DFT results

PET-OMat-S (machine-learned potential) predicts that CuPt-ordered InP₀.₅As₀.₅ has an elastic constant C44 of 25.08 GPa, a Poisson's ratio (Hill average) of 0.270, a Vickers hardness (empirical estimate) of 4.322 GPa, a longitudinal speed of sound in a polycrystal of 4.277 km/s, a transverse speed of sound in a polycrystal of 2.400 km/s and an elastic Debye temperature of 261.8 K.
PET-MAD-S 1.6 (machine-learned potential) predicts that hcp La (space group P6₃/mmc, #194) (uniaxial strain ε = +2.4% along [11-20]) (remark: doubtful: it relaxed to a cell whose proportions differ from the given one's by over 8%) has an energy relative to the unstrained cell of 2.562 meV/atom and a uniaxial stress, positive in tension of 0.901 GPa.
rigid-ion Morse (force field) gives monoclinic magnesium manganese oxide MgMnO₂ (space group Cm, #8) (remark: doubtful: it relaxed to a cell whose proportions differ from the given one's by over 8%) an elastic Debye temperature of 350.0 K.
r2SCAN predicts that rhombohedral ordered Sn₀.₅Ge₀.₁Si₀.₄ (space group R3m, #160) has a calculated band gap of 0.00 eV.
HSE06@PBE gives monoclinic Zr₃Hf₃N₄O₆ (space group Cm, #8) (under uniaxial strain of +3% in the [010] direction, other dimensions fixed) a calculated smallest direct gap of 4.388 eV.
PBE+D3(BJ)-ATM gives hexagonal SrKCO₃F (space group P-6m2, #187) (uniaxial strain ε = +1.5% along [0001]) a lowest optical phonon at the zone centre (negative if imaginary) of 76.11 cm⁻¹, a mean electronic relative permittivity of 2.320, a long-wavelength refractive index (mean over directions) of 1.523 and a birefringence (extraordinary less ordinary index) of -0.119. When unstrained SrKCO3F (P-6m2) is measured, the size of the birefringence is 0.1049 (at 1064 nm, refractive indices measured at five wavelengths).
PET-MAD-S 1.6 (machine-learned potential) predicts that monoclinic Zr₃S₂Se₂Te₂ (space group C2/m, #12) (remark: doubtful: it includes the strain energy of another functional's geometry) has an energy of formation of -1.48 eV per atom.
WC gives delafossite CuAlO2 (space group R-3m) a volume of 9.9 Å³ per atom. As measured, CuAlO2 (R-3m) has a volume of 10.04 Å³/atom (diffraction).
LDA predicts that a 2D form of SnHfSe₂Te₂ (remark: doubtful) has a work function of 5.70 eV.
PBEsol gives rhombohedral Ga₄InAs₂Sb₃ (space group R3m, #160) (biaxially strained by +1% in the (0001) plane) a lattice constant a of 4.302 Å, a lattice constant c of 51.91 Å, a density of 5.442 g/cm³, a mean distance to the nearest neighbour of 2.560 Å, a shortest distance from In to its first shell of neighbours of 2.638 Å and a longest distance from In to its first shell of neighbours of 2.823 Å.
PBEsol gives rhombohedral Li₅AsCl₂ (space group R-3m, #166) (pressure: 6 GPa) a volume of 15.3 Å³ per atom.
PET-MAD-S 1.6+D3(BJ) (machine-learned potential) gives B1 ZnS an energy relative to the P63/mmc structure of 3.48 meV/atom.